Computed values

## Ba2LaRuO6 (R-3), +1% uniaxial strain along [0001]
MACE-MPA-0+D3(BJ) (machine-learned potential) results
volume per atom: 15.9 Å³ per atom
experiment: unstrained Ba2LaRuO6 (P-1): volume 15.59 Å³/atom (diffraction)